Calculated properties

| formula | space group | system | method | volume [Å³/atom] | experimental value |
|---|---|---|---|---|---|
| C3 Mo2 Sc2 | C2/m, No. 12 | - | DFT (r2SCAN) | 13.0 | - |
| rhombohedral bismuth ferrite | - | - | r2SCAN+U+rVV10 | 12.3 | volume 12.47 Å³/atom (295 K, diffraction) |
| Au3 Pd2 | C2/m, No. 12 | - | DFT (r2SCAN) | 16.4 | - |
| Na2PdTe2 | Immm | no spin | r2SCAN+rVV10 | 26.8 | - |
| C15b MgCu4Sn | - | - | DFT (r2SCAN) | 14.2 | - |
| Mn2 O6 Rh1 | P42/mnm, No. 136 | - | r2SCAN+U | 9.6 | - |
| Th2 Zn17 | R-3m, No. 166 | - | DFT (r2SCAN) | 15.9 | volume 16.35 Å³/atom (diffraction) |
| Mo2 Tc1 V1 | Fm-3m, No. 225 | - | DFT (r2SCAN) | 14.7 | - |